Simulation summary

TaTi₂C₂Si in P3m1, trigonal / MACE-MPA-0 (machine-learned potential) / bulk modulus B: 212 GPa
B1 lithium chloride, (001) plane strained biaxially by -2% / GW (G₀W₀@PBE) / calculated Eg^dir: 9.182 eV [expt.: unstrained LiCl (rock salt, Fm-3m): band gap = 9.4 eV (mostly low-temperature values)]
VNi₉Al₂ in P4/mmm, tetragonal / GGA-PBE / magnetization M: 0.00 μB/atom
Ga3SbN4 in Cm / GGA-PBEsol / mean atomic volume: 12.7 Å³ per atom
BeMnPCl in Cm, monoclinic / LDA (remark: doubtful: the gap is so narrow that the bands may be inverted) / hole effective mass mh* harmonically averaged over directions: 0.775 m₀
Al2AsN in P4/mmm, -4.5% uniaxial strain along [100], other dimensions held / r²SCAN / lowest Γ-point phonon frequency excluding acoustic modes (imaginary reported as negative): -342.8 cm⁻¹
ordered Ta₀.₂₅Nb₀.₇₅C in Pmm2, orthorhombic, (100) plane strained biaxially by +2.4% / GGA-PBEsol / mean atomic volume: 11.6 Å³ per atom
YInN₂ in Cmmm, orthorhombic / GGA-PBE / effective mass of electrons: 0.13 m₀
Pd₃AgCuIn in P3m1, trigonal / GGA-PBEsol / mean atomic volume: 15.2 Å³ per atom
ordered In₀.₇₅Ga₀.₂₅N in Cm, monoclinic, ordered Cm structure with 46% unlike-atom pairs / HSE06 (remark: doubtful: it includes the strain energy of another functional's geometry) / E − E(Cm order, 42% unlike pairs): -12.88 meV per atom
In4Se3S in P3m1 / LDA / hole effective mass mh* harmonically averaged over directions: 0.098 m₀ / G_Hill: 16.89 GPa / Young's modulus E in the Hill approximation: 43.56 GPa / elastic tensor component C11: 72.14 GPa / elastic tensor component C12: 25.91 GPa
β′-AgZn in Pm-3m / LDA / mean atomic volume: 14.5 Å³ per atom [expt.: volume = 15.72 Å³/atom (diffraction)]
Li2CaSiO4 in P3121, -1.2% uniaxial strain along [0001] / HSE06@PBE / calculated band gap: 6.69 eV
HfTi2NbN4 in Pmm2 / MACE-MPA-0 (machine-learned potential) / bulk modulus B: 257 GPa
CoGa in Pm3̄m, cubic, constrained to the RuGa lattice / GGA-PBE / nearest-neighbor distance averaged over all atoms: 2.624 Å / average nearest-neighbor distance at the 8-coordinate Co site: 2.624 Å
TiTa₄NbC₆ in Cm, monoclinic, -3% axial strain in the [010] direction / GGA-PBE / length of lattice vector a: 10.55 Å / lattice constant b: 3.057 Å / c-axis lattice parameter: 8.935 Å / theoretical density: 11.91 g/cm3 / nearest-neighbor distance averaged over all atoms: 2.198 Å / minimum distance from C to its nearest neighbors: 2.188 Å
InGaSSe in R3m, rhombohedral, +3% [112̄0] uniaxial strain, lateral dimensions fixed / r2SCAN+D3(BJ) / calculated band gap: 1.01 eV
delta-WN in P-6m2 / GGA-PBEsol / bulk modulus B: 406 GPa [expt.: bulk modulus = 342 GPa (powder, hydrostatic volume compression)]
CsKGe₂Br₆ in Pm, monoclinic / PET-OMAD-S (machine-learned potential) / mean atomic volume: 34.4 Å³ per atom
SrAl₂SnO₆ in R32, rhombohedral / GGA-PBEsol (remark: doubtful) / hole effective mass mh* harmonically averaged over directions: 2.236 m₀
RuCo₅ in P3̄m1, trigonal, (0001) plane strained biaxially by -2.4% / GGA-PBE / DOS within ~0.4 eV of EF: 1.039 states/eV per atom / spin polarization near the Fermi level: -41.12 % / maximum atom-resolved spin moment: 1.643 Bohr magnetons / energy relative to the unstrained structure: 20.60 meV per atom / direction-averaged in-plane stress σip (positive for tension): -12.11 GPa
HfSiC₂ in P6₃mc, hexagonal / PET-MAD-S 1.6 (machine-learned potential) / mean atomic volume: 13.1 Å³ per atom
wurtzite manganese monoxide, treated as non-magnetic / GGA-PBEsol (remark: doubtful) / energy relative to the FM-initialized state: 39.34 meV per Mn atom
CoNi₃Al₄ in Im3̄m, cubic, (001) plane strained biaxially by +1% / LDA / DOS within ~0.2 eV of EF: 0.581 states/eV per atom / spin polarization near the Fermi level: -18.67 % / maximum atom-resolved spin moment: 0.530 Bohr magnetons